ScCu7O12 (Im-3) / MACE-MPA-0 (machine-learned potential) / longitudinal wave velocity of the polycrystalline aggregate 6.565 km s⁻¹ / S-wave velocity of the polycrystalline material 3.018 km s⁻¹ / Θ_D (elastic) 473.9 K
SnIr7 (Fm-3m, cubic) / SevenNet-0 (machine-learned potential) / longitudinal wave velocity of the polycrystalline aggregate 4.401 km s⁻¹ / S-wave velocity of the polycrystalline material 1.750 km s⁻¹ / Θ_D (elastic) 238.5 K
Ag6CuCo5 (Cmmm, orthorhombic) / GGA-PBEsol / longitudinal wave velocity of the polycrystalline aggregate 4.595 km s⁻¹ / S-wave velocity of the polycrystalline material 2.247 km s⁻¹ / Θ_D (elastic) 313.0 K
Mo5MgS8 (F-43m, cubic) / GGA-PBEsol / longitudinal wave velocity of the polycrystalline aggregate 6.011 km s⁻¹ / S-wave velocity of the polycrystalline material 2.587 km s⁻¹ / Θ_D (elastic) 331.5 K
Cr7Ge (Pm-3, cubic) / PET-OMat-S (machine-learned potential) / longitudinal wave velocity of the polycrystalline aggregate 6.810 km s⁻¹ / S-wave velocity of the polycrystalline material 3.654 km s⁻¹ / Θ_D (elastic) 533.0 K
MnVLaP2 (I-4m2, tetragonal) / r²SCAN (remark: doubtful) / longitudinal wave velocity of the polycrystalline aggregate 5.178 km s⁻¹ / S-wave velocity of the polycrystalline material 2.882 km s⁻¹ / Θ_D (elastic) 362.6 K
InAg7 (Fm-3m, cubic) / SevenNet-0 (machine-learned potential) / longitudinal wave velocity of the polycrystalline aggregate 3.298 km s⁻¹ / S-wave velocity of the polycrystalline material 1.223 km s⁻¹ / Θ_D (elastic) 156.1 K
AlZnAgSc (F-43m, cubic) / MACE-MPA-0 (machine-learned potential) / longitudinal wave velocity of the polycrystalline aggregate 4.537 km s⁻¹ / S-wave velocity of the polycrystalline material 2.178 km s⁻¹ / Θ_D (elastic) 282.5 K
V7Ir (Im-3m) / PET-OMAD-S (machine-learned potential) / longitudinal wave velocity of the polycrystalline aggregate 5.708 km s⁻¹ / S-wave velocity of the polycrystalline material 2.652 km s⁻¹ / Θ_D (elastic) 378.4 K
InCo4U (F-43m, cubic) / PET-OMat-S (machine-learned potential) / longitudinal wave velocity of the polycrystalline aggregate 4.373 km s⁻¹ / S-wave velocity of the polycrystalline material 2.037 km s⁻¹ / Θ_D (elastic) 283.2 K
Ru7Ni (Fm-3m, cubic) / SevenNet-0 (machine-learned potential) / longitudinal wave velocity of the polycrystalline aggregate 5.117 km s⁻¹ / S-wave velocity of the polycrystalline material 1.324 km s⁻¹ / Θ_D (elastic) 188.2 K
NpPt2 (Fd-3m) / PET-OMat-S (machine-learned potential) / longitudinal wave velocity of the polycrystalline aggregate 3.530 km s⁻¹ / S-wave velocity of the polycrystalline material 1.759 km s⁻¹ / Θ_D (elastic) 220.3 K
Be4FeSn (F-43m) / BEEF-vdW / longitudinal wave velocity of the polycrystalline aggregate 6.785 km s⁻¹ / S-wave velocity of the polycrystalline material 3.966 km s⁻¹ / Θ_D (elastic) 605.4 K
Cu4RhTi (F-43m, cubic) / SevenNet-l3i5 (machine-learned potential) / longitudinal wave velocity of the polycrystalline aggregate 5.615 km s⁻¹ / S-wave velocity of the polycrystalline material 2.658 km s⁻¹ / Θ_D (elastic) 380.5 K
Mo5V3 (Im-3m, cubic) / SevenNet-l3i5 (machine-learned potential) / longitudinal wave velocity of the polycrystalline aggregate 5.913 km s⁻¹ / S-wave velocity of the polycrystalline material 2.317 km s⁻¹ / Θ_D (elastic) 317.2 K
NaBaPbNbO6 (F-43m) / MACE-MPA-0 (machine-learned potential) / longitudinal wave velocity of the polycrystalline aggregate 5.813 km s⁻¹ / S-wave velocity of the polycrystalline material 3.142 km s⁻¹ / Θ_D (elastic) 425.4 K
ordered NbW0.5Mo0.5 (Fm-3m, cubic) / SevenNet-l3i5 (machine-learned potential) / longitudinal wave velocity of the polycrystalline aggregate 5.002 km s⁻¹ / S-wave velocity of the polycrystalline material 1.913 km s⁻¹ / Θ_D (elastic) 250.8 K
V2Cu3Pd3 (Fmmm) / HSE / longitudinal wave velocity of the polycrystalline aggregate 4.726 km s⁻¹ / S-wave velocity of the polycrystalline material 2.422 km s⁻¹ / Θ_D (elastic) 332.8 K
TaYN2O (Ima2, orthorhombic) / r²SCAN / longitudinal wave velocity of the polycrystalline aggregate 6.522 km s⁻¹ / S-wave velocity of the polycrystalline material 3.513 km s⁻¹ / Θ_D (elastic) 504.1 K
fcc Ni / MEAM (force field) / longitudinal wave velocity of the polycrystalline aggregate 5.913 km s⁻¹ / S-wave velocity of the polycrystalline material 3.229 km s⁻¹ / Θ_D (elastic) 483.4 K; vs experiment: longitudinal speed of sound 6.04 km/s (polycrystal, 295 K), transverse speed of sound 2960 m/s, or 2.96 km/s (from measured elastic properties), Debye temperature 477 K (compiled low-temperature limit)
WLi6 (Fm-3m) / PET-OMAD-S (machine-learned potential) / longitudinal wave velocity of the polycrystalline aggregate 3.783 km s⁻¹ / S-wave velocity of the polycrystalline material 2.099 km s⁻¹ / Θ_D (elastic) 265.7 K
SnCr3 (Pm-3n, cubic) / PET-OMat-S (machine-learned potential) / longitudinal wave velocity of the polycrystalline aggregate 6.158 km s⁻¹ / S-wave velocity of the polycrystalline material 3.107 km s⁻¹ / Θ_D (elastic) 434.6 K
NiPt7 (Fm-3m, cubic) / HSE (remark: doubtful) / longitudinal wave velocity of the polycrystalline aggregate 4.415 km s⁻¹ / S-wave velocity of the polycrystalline material 2.040 km s⁻¹ / Θ_D (elastic) 278.7 K
Ni4PtPd2Co (P4/mmm, tetragonal) / GGA-PBEsol / longitudinal wave velocity of the polycrystalline aggregate 5.436 km s⁻¹ / S-wave velocity of the polycrystalline material 2.824 km s⁻¹ / Θ_D (elastic) 408.9 K